crystal; symmetry; system; method; remark; result; experiment
orthorhombic PdCoSbAs; Pmm2; +2.4% isotropic strain within the (001) plane; r2SCAN meta-GGA; doubtful: the k-mesh, or the interpolation on it, may be too coarse; density of states within about 0.2 eV of the Fermi energy 0.569 states/eV per atom; -
orthorhombic silicon(IV) oxide; Pna2₁; -2.25% uniaxial strain parallel to [001]; PET-MAD-S 1.6 (machine-learned potential); -; average volume per atom 14.5 Å3/atom; unstrained SiO2 (P3221): volume = 12.54 Å³/atom (diffraction)
hexagonal NbZrN₂; P6̄m2; -0.5% isotropic strain within the (0001) plane; GGA-PBE; -; "density of states within about 0.2 eV of the Fermi energy 0.362 states/eV per atom; average band velocity magnitude at E_F 4.361 10⁵ m/s"; -
cubic AlCu₂Ag; F4̄3m; -; DFT-LDA; -; "density of states within about 0.2 eV of the Fermi energy 0.258 states/eV per atom; average band velocity magnitude at E_F 12.57 10⁵ m/s"; -
La3YAl4O12; Im-3m; at 6 GPa; GGA-PBEsol; -; "lattice parameter along the a axis 7.429 Å; D_calc 6.525 g/cm³; average nearest-neighbor distance ⟨d_NN⟩ 2.010 Å; minimum distance from O to its nearest neighbors 1.857 Å; longest O bond length in the first coordination shell 1.857 Å; volume change -2.656 %"; -
orthorhombic GaIn₂Sb₃; Imm2; -; PET-OMat-S (machine-learned potential); -; E_form -0.11 eV per atom; -
zinc-blende GaAs; F-43m; +1% uniaxial strain along [111]; GW (G₀W₀@PBE); -; computed band gap 0.90 eV; unstrained GaAs (F-43m): band gap = 1.43 eV (bulk)
rhombohedral SnCaSe₂; R3̄m; +2.25% isotropic strain within the (112̄0) plane; SevenNet-l3i5 (machine-learned potential); -; average volume per atom 28.7 Å3/atom; -